We ran GGA-PBEsol on SrAgAsO4 in Cmcm and found that its average volume per atom is 15.0 A^3/atom.
When InCuAgMg in F-43m, cubic is calculated with LDA, the average volume per atom is 16.3 A^3/atom.
When wolframite-type WNiO4 (-1.5% biaxial strain in the (100) plane) is calculated with r²SCAN (remark: not the ground state), the average volume per atom is 10.4 A^3/atom. Experiment gives unstrained WNiO4 (P2/c) a volume of 10.65 Å³/atom (diffraction).
When Ag2GaAlO4 in Pmma is calculated with SG4, the average volume per atom is 11.4 A^3/atom.
When ZnCdMg2O4 in P4mm, tetragonal (-3% biaxial strain in the (001) plane) is calculated with BLYP (remark: doubtful: it relaxed to a cell whose proportions differ from the given one's by over 8%), the average volume per atom is 11.8 A^3/atom.
When Ga3CuAs2Se2 in P-4m2, tetragonal is calculated with LDA, the average volume per atom is 21.7 A^3/atom.
We ran vdW-DF3-opt1 on SnRhHfLi in F-43m, cubic and found that its average volume per atom is 16.3 A^3/atom.
We ran PET-OMAD-S (machine-learned potential) on fluorite-type PtSn2 in Fm-3m (-2.4% biaxial strain in the (110) plane) and found that its average volume per atom is 22.0 A^3/atom. Experimentally, unstrained PtSn2 (Fm-3m) has a volume of 22.19 Å³/atom (diffraction).
We ran GGA-PBEsol on NbPt3 in P63/mmc and found that its average volume per atom is 15.4 A^3/atom. Experimentally, NbPt3 (P21/m) has a volume of 15.35 Å³/atom (diffraction).
When BiLi2Rb in Pmmn, orthorhombic is calculated with PBEsol+SOC, the average volume per atom is 30.5 A^3/atom.
When GaMnSi in I4/mmm, tetragonal is calculated with PET-OMat-S (machine-learned potential), the average volume per atom is 13.6 A^3/atom.
When CsInH4 in F-43m is calculated with PET-OMAD-S (machine-learned potential), the average volume per atom is 21.5 A^3/atom.
We ran r²SCAN on TaO in P4/nmm, tetragonal (-1.2% uniaxial strain along [001]) and found that its average volume per atom is 11.4 A^3/atom. Measurements on unstrained TaO (Fm-3m) find a volume of 10.50 Å³/atom (diffraction).
When Sn2BaTl2Te4 in C2/m, monoclinic (+3% uniaxial strain along [010]) is calculated with MACE-MPA-0 (machine-learned potential), the average volume per atom is 38.7 A^3/atom.
When Ga5P3AsSb in R3m, rhombohedral is calculated with r²SCAN, the average volume per atom is 22.3 A^3/atom.
When InBr2I in P6_3/mmc, hexagonal is calculated with r²SCAN, the average volume per atom is 47.8 A^3/atom.
When Ru2C in Pnnm, orthorhombic is calculated with r2SCAN+SOC, the average volume per atom is 11.3 A^3/atom.
We ran r²SCAN on AlInBP3 in Cm, monoclinic (-1.2% uniaxial strain along [010]) and found that its average volume per atom is 18.5 A^3/atom.
When AuInSn2 in P4/mmm is calculated with r²SCAN, the average volume per atom is 24.4 A^3/atom.
When SnThLi2Se4 in P2/m, monoclinic (-3% biaxial strain in the (001) plane) is calculated with PET-OMat-S+D3(BJ) (machine-learned potential), the average volume per atom is 22.8 A^3/atom.
We ran HSE on Zn2PdLaSi in I4mm, tetragonal and found that its average volume per atom is 19.2 A^3/atom.
When MgGePAs in R3m, rhombohedral is calculated with GGA-PBEsol, the average volume per atom is 23.8 A^3/atom.
When AuNb2C in P6_3/mmc, hexagonal is calculated with TPSS, the average volume per atom is 15.1 A^3/atom.
We ran HISS on SnInCu in P4_2/mmc, tetragonal and found that its average volume per atom is 21.5 A^3/atom.